DFT results

* RuLuRbH₆ (space group F4̄3m): HSE06 calculated energy gap 3.51 eV
* CsZn4BiAs2 (space group P4/mmm), at 2 GPa: PET-OMAD-S (machine-learned potential) atomic volume 23.1 Å3/atom
* φ-In₂Ag, -1% biaxial strain in the (001) plane: LAK near-Fermi-level density of states (DOS, window half-width ≈ 0.2 eV) 0.364 states/eV per atom
* Al₄NbZr (space group F4̄3m): HSE06 atomic volume 16.6 Å3/atom
* WNb₇ (space group I4/mmm): PBEsol density 10.05 g/cm³, mean distance to the closest neighbouring atom 2.809 Å, a-axis length 4.593 Å, cell parameter along the c axis 13.06 Å, ⟨d_NN⟩ (W site, 8-fold coordination) 2.803 Å
* V₂Mg₂IBr₇ (space group Cm): PET-OMat-S+D3(BJ) (machine-learned potential) (remark: not the ground state) E_form -1.36 eV/atom
* boron nitride (space group P6̄m2): GFN1-xTB (tight binding) atomic volume 9.3 Å3/atom; vs measured: BN (F-43m): volume 5.91 Å³/atom (diffraction)
* D022 hafnium trialuminide (space group I4/mmm): OFR2 atomic volume 16.8 Å3/atom